Compound	Space group	Case	lab value	Method	Remark	Result
MgTi2Ga	I-4m2	-	-	SCAN	-	density of states within about 0.2 eV of the Fermi level 1.209 states/eV per atom; mean Fermi velocity 1.827 10⁵ m/s
MnNbGaC	P-6m2	-	-	PBEsol	-	energy of formation -0.36 eV per atom
WPt7	Fm-3m	-	-	r²SCAN	-	theoretical band gap 0.00 eV
Nb2SiC	P63/mmc	-	-	PBEsol	-	density of states within about 0.2 eV of the Fermi level 0.361 states/eV per atom
Nb8Re	I4/mmm	-	-	r²SCAN	-	volume 17.6 Å³ per atom
InYPd5AsP	P4mm	-	-	MACE-MPA-0 (machine-learned potential)	-	bulk modulus 110 GPa
Mg3Nb2S8	C2/m	-	-	SevenNet-l3i5 (machine-learned potential)	-	lowest optical phonon at the zone centre (negative if imaginary) 74.01 cm⁻¹
YZnIn	C2/m	-	-	HSE06	doubtful: it includes the strain energy of another functional's geometry	energy of formation -0.52 eV per atom
Sn7Si2C	R3m	-	-	HSE06	-	density of states within about 0.2 eV of the Fermi level 0.167 states/eV per atom
Ruddlesden-Popper Ca3Ti2O7	-	at 5 GPa	Ca3Ti2O7 (Cmc21) at ambient pressure: band gap = 3.94 eV (single crystal, 300 K, optical absorption)	HSE06	-	theoretical band gap 4.08 eV
ordered Hf0.25Zr0.75Se1.5Te0.5	P3m1	-	-	r2SCAN+D3(BJ)	-	volume 26.7 Å³ per atom
SrCu2S4	I41/a	-	-	PBEsol	-	volume 20.5 Å³ per atom